- GeS2 (No. 43), (010) facet, 15.0 Å slab: HSE06 calculated lowest direct bandgap 2.735 eV
- Cd4S5Zn, (010)-oriented slab, ≈10-Å-thick layer, film plane {110} in the underlying cubic frame, outermost S exchanged for Te: HSEsol calculated lowest direct bandgap 1.579 eV
- AlSiP3 (Pnma): HSE06 calculated lowest direct bandgap 1.910 eV
- BaKSb (No. 216): HISS calculated lowest direct bandgap 2.069 eV
- Li2O (No. 225), (110) facet, 8.1 Å slab: HSE06 calculated lowest direct bandgap 4.720 eV
- CaGeMg (No. 62), (100) facet, 18.5 Å slab: optB86b-vdW (remark: doubtful: the gap is so narrow that the bands may be crossed or inverted) calculated lowest direct bandgap 0.131 eV
- LaAg3Sb2 (P-3m1): mBEEF (remark: doubtful: the gap is so narrow that the bands may be crossed or inverted) calculated lowest direct bandgap 0.567 eV
- KYTe2 (R-3m), (10-10) surface, 5.1 Å film: sX-LDA calculated lowest direct bandgap 0.982 eV
- CaTiF6 (Fm-3m), (001) surface, 8.2 Å film: GW (G0W0 from PBEsol) calculated lowest direct bandgap 10.37 eV
- Cd5S4Se (I-4): SOGGA calculated lowest direct bandgap 0.856 eV
- SrAsH (P21/m), (110) surface, 6.3 Å film: HSE06 calculated lowest direct bandgap 1.970 eV
- BiSbSe2Te (No. 11), free-standing 2D crystal, 1 ML: LDA calculated lowest direct bandgap 1.135 eV [observed: bulk BiSbSe2Te (tetradymite solid solution, R-3m): band gap = 0.3 eV (77 K, scanning tunneling spectroscopy)]
- Pb3S2I2 (C2/m): HISS+SOC calculated lowest direct bandgap 1.680 eV, reciprocal of the direction-averaged inverse hole effective mass 0.341 m_0
- CdHgSe2 (Cm), (010) surface, 8.7 Å film: HSE06 calculated lowest direct bandgap 1.648 eV
- BiGaPd2Ti2 (No. 122): r2SCAN calculated lowest direct bandgap 0.523 eV
- Al4PAsSb2 (P3m1), (11-20) surface, 8.3 Å film: HSE06 calculated lowest direct bandgap 1.834 eV